Calculated properties

HSE06 predicts that LuTaO4 in I41/a has an average volume per atom of 12.0 Å3/atom. Experiment gives LuTaO4 (P2/c) a volume of 11.92 Å³/atom (diffraction).
r2SCAN+SOC predicts that WHf2Si2Ge in Cmmm has an average volume per atom of 16.5 Å3/atom.